Q: What does DFT (PBEsol) give for tetragonal Cs2SeF2Cl4 in I4/mmm, no. 139 (+0.75% [110] uniaxial strain) (remark: without LO-TO splitting)?
A: The highest optical phonon frequency at Γ is 449 cm^-1.

Task: estimate the DFT (PBEsol) result for orthorhombic AcBr2I in Cmcm, no. 63 (remark: without LO-TO splitting).
Answer: highest optical phonon frequency at Γ 145 cm^-1

Q: What does DFT (r2SCAN) give for orthorhombic MgZn2Te3 in Imm2, no. 44 (remark: without LO-TO splitting)?
A: The highest optical phonon frequency at Γ is 262 cm^-1.

Q: What does DFT (PBEsol) give for orthorhombic CaZr2TeO8 in Cmmm, no. 65 ((001)-plane biaxial strain: -1.5%) (remark: without LO-TO splitting)?
A: The highest optical phonon frequency at Γ is 798 cm^-1.

Q: What does hybrid DFT (HSE06) give for hexagonal SrIrZn in P-6m2, no. 187 (remark: without LO-TO splitting)?
A: The highest optical phonon frequency at Γ is 226 cm^-1.

Q: What does PET-OMat-S+D3(BJ) (machine-learned potential) give for CuPt-type In0.5Al0.5P ((0001)-plane biaxial strain: -2%) (remark: without LO-TO splitting)?
A: The highest optical phonon frequency at Γ is 432 cm^-1.

Q: What does DFT (PBEsol) give for rhombohedral BSiPN4 in R3, no. 146 (remark: without LO-TO splitting)?
A: The highest optical phonon frequency at Γ is 1366 cm^-1.

Task: estimate the SevenNet-l3i5 (machine-learned potential) result for LaIn2BiTe4 in P2/m (+3.6% biaxial strain in the (001) plane) (remark: without LO-TO splitting).
Answer: highest optical phonon frequency at Γ 105 cm^-1

Q: What does DFT (r2SCAN) give for trigonal Pb3SrNb2O9 in P-3m1, no. 164 (using the Ba3SrNb2O9 cell parameters) (remark: without LO-TO splitting)?
A: The highest optical phonon frequency at Γ is 869 cm^-1.

Q: What does DFT (PBEsol) give for Sc2TiNbGe2 in P-4m2 (remark: without LO-TO splitting)?
A: The highest optical phonon frequency at Γ is 309 cm^-1.

In the lab, unstrained KNbO3 (R3m) shows a highest zone-centre phonon of 600 cm⁻¹ (A1(TO) frequency).
Task: estimate the DFT (r2SCAN) result for rhombohedral KNbO3 (+3% [11-20] uniaxial strain) (remark: without LO-TO splitting).
Answer: highest optical phonon frequency at Γ 614 cm^-1

Task: estimate the hybrid DFT (HSE06) result for orthorhombic Al2In2PAsSb2 in Fmm2, no. 42 (remark: without LO-TO splitting).
Answer: highest optical phonon frequency at Γ 366 cm^-1

Q: What does DFT (PBEsol) give for tetragonal B2NAs in P-4m2, no. 115 (remark: without LO-TO splitting)?
A: The highest optical phonon frequency at Γ is 836 cm^-1.

Q: What does MACE-MPA-0 (machine-learned potential) give for rhombohedral Ti4Rh in R-3m, no. 166 (remark: without LO-TO splitting)?
A: The highest optical phonon frequency at Γ is 234 cm^-1.

Task: estimate the hybrid DFT (HSE06) result for VIrCo in P63/mmc (remark: without LO-TO splitting).
Answer: highest optical phonon frequency at Γ 292 cm^-1

Q: What does DFT (PBEsol) give for rhombohedral ScZnAlO4 in R3m, no. 160 (-3.6% [0001] uniaxial strain) (remark: without LO-TO splitting)?
A: The highest optical phonon frequency at Γ is 751 cm^-1.

Q: What does DFT (r2SCAN) give for monoclinic KLa2NbO6 in C2/m, no. 12 ((010)-plane biaxial strain: +3%) (remark: without LO-TO splitting)?
A: The highest optical phonon frequency at Γ is 772 cm^-1.

Q: What does DFT (r2SCAN) give for orthorhombic In3P2As in Pmn2_1, no. 31 (remark: without LO-TO splitting)?
A: The highest optical phonon frequency at Γ is 334 cm^-1.

Q: What does DFT (r2SCAN) give for monoclinic WO3 in P21/c (+2% uniaxial strain along [010]) (remark: doubtful: the cells may differ in a second way, such as a distortion that only some of them made, so their differences needn't come from the stated change; without LO-TO splitting)?
A: The highest optical phonon frequency at Γ is 1074 cm^-1.

Task: estimate the HSE06+D3 result for orthorhombic SiSSe in Ima2, no. 46 (remark: without LO-TO splitting).
Answer: highest optical phonon frequency at Γ 603 cm^-1

Q: What does hybrid DFT (HSE06) give for NaCrTiS4 in Cm (at 2.5 GPa) (remark: without LO-TO splitting)?
A: The highest optical phonon frequency at Γ is 414 cm^-1.

Task: estimate the SevenNet-l3i5 (machine-learned potential) result for Pt3Ag2 in P-3m1 (remark: without LO-TO splitting).
Answer: highest optical phonon frequency at Γ 167 cm^-1

Q: What does DFT (PBEsol) give for CuAl2-type Ta2Ni in I4/mcm, no. 140 (remark: without LO-TO splitting)?
A: The highest optical phonon frequency at Γ is 346 cm^-1.

Task: estimate the hybrid DFT (HSE06) result for orthorhombic Ni6FeSb in Cmmm, no. 65 (remark: doubtful; without LO-TO splitting).
Answer: highest optical phonon frequency at Γ 279 cm^-1